Simulation summary

NbC [P-6m2] | MACE-MPA-0 (machine-learned potential) | mean atomic volume 12 Å3/atom; vs lab value: NbC (Fm-3m): volume = 11.16 Å³/atom (diffraction)
manganous sulfide [P63/mmc] | PBE (remark: not the ground state) | mean atomic volume 13 Å3/atom; vs lab value: MnS (F-43m): volume = 21.95 Å³/atom (diffraction)